ordered PbS0.5Se0.5, sheet / PBEsol (remark: doubtful) / E_vac − E_CBM 3.16 eV
SnSi3 in P3m1, +0.8% biaxial strain in the (0001) plane / PBE / elastic strain energy 1.445 meV/atom / average in-plane stress (σxx + σyy)/2 (tensile > 0) 1.232 GPa
Pt5PdGe2Si in Amm2, orthorhombic, -1.5% uniaxial strain along [010] / PET-OMat-S (machine-learned potential) / elastic strain energy 1.015 meV/atom / uniaxial stress (tension positive) -1.523 GPa
SbFeNi2O6 in R3, rhombohedral, +2% biaxial strain in the (0001) plane, other dimensions held / PBE / mean nearest-neighbour (NN) spacing 1.995 Å / shortest center-to-vertex distance in the O coordination polyhedron 1.965 Å / maximum distance from O to its first-shell neighbors 2.241 Å
Hf3VAlSi3 in Pm / PBEsol / density of states within about 0.2 eV of the Fermi energy 0.333 states/eV per atom
M-YTaO4 in C2/c, monoclinic / PBEsol / formation energy -3.37 eV atom⁻¹; vs measured: formation enthalpy -2067 kJ/mol (powder, 298 K, oxide melt solution calorimetry)
KLaSn2O6 in P4/mmm, tetragonal / PBEsol / formation energy -2.20 eV atom⁻¹
1T-HfS2 in P-3m1, +2.25% shear strain between [1-100] and [11-20] / PBE+D3(BJ) / wavenumber of the lowest-lying optical phonon at the Brillouin zone centre (negative if imaginary) 148.8 cm-1